Computed values

Calculations on NdLu3Ti4O14 [R32] with PBEsol yield a ΔE_f of -3.36 eV atom⁻¹.
With r²SCAN, we obtain for the Dy3NiAl3Ge2 (10-10) surface [P-62m] (NSP calculation) a surface energy γ of 1.19 J/m².
With r²SCAN+rVV10, we obtain for AcBi2 [C2/m] a theoretical density of 10.29 g/cc, a signed distance to the hull of all other phases (positive above) of 0 meV per atom, a cohesive energy of 3.84 eV atom⁻¹ and a density of states at the Fermi level of 0.39 per eV per atom.
With HSE06, we obtain for CaPt2O5 [Cmcm] a calculated band gap of 2.92 eV.
With r²SCAN, we obtain for MgIrIn [P42/mmc] a net magnetic moment μ of 0.00 μ_B/atom.
With r²SCAN, we obtain for BaSeO3 [Cc] a bulk modulus of 35 GPa.
With r²SCAN+rVV10, we obtain for NaAgIn2Se4 [P2/c] a bulk modulus of 58 GPa.
Calculations on Hf2CN [P4/mmm] with r²SCAN, from the Fermi surface yield a direction-averaged plasma frequency of 6.55 eV.
Calculations on ScFe2Ga [I4/mmm] with r²SCAN yield a ΔE_f of -0.10 eV atom⁻¹.
Calculations on Li15Al2N2 [P3m1] with PBEsol yield a net magnetic moment μ of 0.00 μ_B/atom.
With r²SCAN, we obtain for the LiBO2 (001) surface [P21/c] an ionisation energy of 6.62 eV.
Calculations on clinopyroxene-type LiVO3 with DD-r²SCANH yield a DD-r²SCANH direct–fundamental gap difference E_g,dir − E_g of 0.11 eV.
Calculations on the (111) surface of In4BiTe2 [I41/amd] with r²SCAN+rVV10 yield a surface energy γ of 0.37 J/m².
With r²SCAN+rVV10, we obtain for In2Al3Sb5 [I-4m2] a bulk modulus of 53 GPa.
Calculations on La2Si2O7 [Pnma] with r²SCAN yield a cell volume per atom of 14.7 Å^3/atom. Experiment gives La2Si2O7 (P-1) a volume of 13.17 Å³/atom (diffraction).
With r²SCAN, we obtain for Y9HgTaMo5O32 [P2] a cell volume per atom of 12.7 Å^3/atom.
With r²SCAN+U, we obtain for NiTeO3 [Pnma] a ΔE_f of -1.18 eV atom⁻¹.
Calculations on LuBO3 [Cmcm] with HSE06 yield a calculated band gap of 7.34 eV.
Calculations on Y2InZrN2 [P63/mmc] (spin-orbit: if heavy) with isotropic Eliashberg theory in r²SCAN yield a r2SCAN superconducting transition temperature from isotropic Eliashberg theory including any spin-orbit correction of 0.0 K.
Calculations on CuBe2BS4 [Pmn21] with r²SCAN (remark: without LO-TO splitting) yield a highest-frequency Γ mode without LO–TO splitting of 685 cm-1.
Calculations on Zn2P2S [I-4m2] with r²SCANh yield an electronic contribution to the dielectric constant of 6.58, a frequency of the softest optical mode at the Brillouin-zone center of 72 cm-1 and a top of the phonon spectrum at Γ with the LO–TO correction applied of 519 cm-1.
With r²SCAN, we obtain for Sn2O(PO4)2 [Pnma] a phonon MFP at 50% of cumulative κ_L at 300 K from the Boltzmann transport equation with r2SCAN of 9.5 nm and a four-phonon contribution to the total scattering rate of heat-carrying phonons at 300 K (BTE, r2SCAN) of 23.5 %.
With r²SCAN, we obtain for Sc2RuAl [Fm-3m] a bulk modulus of 118 GPa.
Calculations on Li2CuSb [F-43m] (temperature: 300) with Boltzmann equation in PET-MAD, on a structure that the potential relaxed and DFT didn't yield a mean phonon thermal conductivity κ_ph at 300 K from the Peierls-Boltzmann equation with a learned interatomic potential of 4.55 W/mK, a κ_ph at 300 K along the most thermally conductive direction, from the BTE using a machine learning potential (MLP) of 4.55 W/mK, a lattice thermal conductivity along the least conductive direction at 300 K (BTE, machine-learned potential) of 4.55 W/mK, a MLIP-based Boltzmann-transport lattice thermal conductivity anisotropy (highest/lowest direction) at 300 K of 1.00, a mean phonon thermal conductivity κ_ph at 300 K for isotopically pure material (Boltzmann transport, machine-learned force field) of 4.62 W/mK and an average phonon linewidth-to-frequency ratio at 300 K from the Boltzmann transport equation with a machine-learned interatomic potential of 2.99 %.
With r²SCAN, we obtain for the β-BiTaO4 (1-10) surface a surface energy γ of 0.79 J/m².
With r²SCAN, we obtain for Mg6NiPd5 [P-3m1] a cell volume per atom of 15.4 Å^3/atom.
Calculations on 4H-AlN [P63mc] with a photodiode's simulation (drift-diffusion, with HSE06's gap and AMSET on r²SCAN's bands) yield a photodetector bandwidth of 14.28 GHz, a bandwidth × quantum efficiency of 14.28 GHz, a saturation photocurrent density of 1393.5 A/cm² and a quantum efficiency η at λ = 193 nm of 100 %.
Calculations on CdSnP2 [P-4m2] (temperature: 300) with Boltzmann equation in PET-MAD, on a structure that the potential relaxed and DFT didn't yield an off-diagonal fraction κ_OD/κ_L at 300 K (phonon Boltzmann transport, MLFF) of 0.12 %, a proportion of heat-carrying phonon scattering due to 4-phonon interactions at 300 K (Peierls-Boltzmann equation, machine-learning force field) of 18.8 %, a MLIP-BTE mean free path Λ_50 at 50% thermal conductivity accumulation at 300 K of 210.9 nm, a phonon thermal conductivity along a at 300 K from the BTE with MLIP force constants of 21.46 W/mK, a b-axis lattice thermal conductivity at 300 K (machine-learned interatomic potential, phonon BTE) of 21.46 W/mK and a lattice thermal conductivity along the c axis at 300 K (BTE, MLIP) of 20.04 W/mK. When CdSnP2 (chalcopyrite, I-42d) is measured, the thermal conductivity is 14 W/(m K) (300 K).
Calculations on SrI2·6H2O [P321] (gap: G0W0) with the Bethe-Salpeter equation (on r²SCAN's bands) yield a BSE-calculated electron–hole binding energy of the lowest-lying spin-singlet exciton of 0.669 eV, a splitting between the lowest singlet and the lowest bright exciton of 0.000 meV, an E(first non-dark singlet) − E(S_1) of 0.000 meV, a first bright exciton's total oscillator strength of 0.82 per nm³, a f_osc (first bright exciton, optimal polarization) of 2.5 per nm³ and an exciton singlet–triplet splitting of 81.9 meV.
Calculations on the TaMoAs2 (11-21) surface [P-6m2] with r²SCAN yield a workfunction of 4.46 eV.
Calculations on KBa6Ag3Te14 [P63/mcm] (temperature: 300) with r²SCAN+rVV10 yield a four-phonon contribution to the total scattering rate of heat-carrying phonons at 300 K (BTE, r2SCAN) of 12.4 % and a phonon MFP at 50% of cumulative κ_L at 300 K from the Boltzmann transport equation with r2SCAN of 21.5 nm.
With r²SCAN, we obtain for Th2Pa2SnN4Te [P4/mmm] a theoretical density of 9.89 g/cc, a signed distance to the hull of all other phases (positive above) of 26 meV per atom, a cohesive energy of 6.72 eV atom⁻¹ and a density of states at the Fermi level of 0.10 per eV per atom.